- CrRh5 in P4/mmm, no. 123: r2SCAN lattice parameter a 2.669 Å, lattice parameter c 11.27 Å, ρ 11.72 g/cm3, mean NN distance 2.617 Å, shortest bond length from Cr to its first coordination sphere 2.565 Å, longest center-to-vertex distance in the Cr coordination polyhedron 2.669 Å
- ordered Sb2S0.5Se0.5Te2, free-standing 2D crystal, -1% uniaxial strain along a shortest lattice vector: r2SCAN lattice parameter a 4.132 Å, b-axis lattice constant 7.347 Å, mean NN distance 2.838 Å, thickness between the outermost atoms 7.425 Å, shortest bond length from Te to its first coordination sphere 2.882 Å, longest center-to-vertex distance in the Te coordination polyhedron 3.325 Å
- FeCo5Au2N2 in I4/mmm, no. 139: r2SCAN lattice parameter a 5.417 Å, lattice parameter c 7.703 Å, ρ 11.35 g/cm3, mean NN distance 2.076 Å
- C26H17F2NO4 in P-1, at 4 GPa: rVV10 lattice parameter a 8.628 Å, b-axis lattice constant 8.965 Å, lattice parameter c 11.52 Å, ρ 1.796 g/cm3, mean NN distance 1.173 Å, shortest bond length from O to its first coordination sphere 1.220 Å; vs experimental value: C26H17F2NO4 (P-1): a = 9.309, b = 9.593, c = 12.074 Å (single crystal, 173 K, single-crystal X-ray diffraction, on the paper's own axes)
- Pt4S in P-421c, no. 114, at 5 GPa: r2SCAN lattice parameter a 5.164 Å, lattice parameter c 5.611 Å, ρ 18.03 g/cm3, mean NN distance 2.332 Å, shortest bond length from S to its first coordination sphere 2.332 Å, longest center-to-vertex distance in the S coordination polyhedron 2.563 Å
- C2H8N2 in P21/c, no. 14: HSE06+D3 lattice parameter a 5.000 Å, b-axis lattice constant 5.109 Å, lattice parameter c 7.079 Å, ρ 1.183 g/cm3, mean NN distance 1.056 Å, cell angle beta (conventional cell) 111.0 °; vs experimental value: a = 5.102, b = 7.197, c = 5.535 Å (274 K, X-ray diffraction, on the paper's own axes)
- SnPtO4 in Cmmm, no. 65: r2SCAN lattice parameter a 6.540 Å, b-axis lattice constant 6.599 Å, lattice parameter c 3.198 Å, ρ 9.091 g/cm3, mean NN distance 2.010 Å, shortest bond length from Pt to its first coordination sphere 1.993 Å
- CuPt-ordered InAs0.5Sb0.5, at 2 GPa: r2SCAN lattice parameter a 4.425 Å, lattice parameter c 21.71 Å, ρ 5.769 g/cm3, mean NN distance 2.665 Å, shortest bond length from In to its first coordination sphere 2.617 Å, longest center-to-vertex distance in the In coordination polyhedron 2.801 Å
- Ag2SO3 in P21/c, no. 14: r2SCAN lattice parameter a 4.589 Å, b-axis lattice constant 7.991 Å, lattice parameter c 10.28 Å, ρ 5.619 g/cm3, mean NN distance 1.792 Å, cell angle beta (conventional cell) 111.9 °; vs experimental value: a = 4.651, b = 7.891, c = 11.173 Å (diffraction, on the paper's own axes), density 5.4 g/cm³
- ScNi2Pt2Au in Imm2, no. 44, +1.6% biaxial strain in the (001) plane: r2SCAN lattice parameter a 4.941 Å, b-axis lattice constant 5.376 Å, lattice parameter c 6.853 Å, ρ 13.67 g/cm3, mean NN distance 2.592 Å, shortest bond length from Sc to its first coordination sphere 2.857 Å
- corundum-type Mg4Ta2O9: HSE06 lattice parameter a 5.153 Å, lattice parameter c 14.03 Å, ρ 6.208 g/cm3, mean NN distance 1.964 Å, shortest bond length from Ta to its first coordination sphere 1.899 Å, longest center-to-vertex distance in the Ta coordination polyhedron 2.112 Å; vs experimental value: a = 5.161, c = 14.043 Å
- Pb3Te2Br2 in C2/m, no. 12, +0.75% biaxial strain in the (001) plane: r2SCAN lattice parameter a 15.28 Å, b-axis lattice constant 4.613 Å, lattice parameter c 7.948 Å, ρ 6.336 g/cm3, mean NN distance 3.082 Å, shortest bond length from Pb to its first coordination sphere 3.048 Å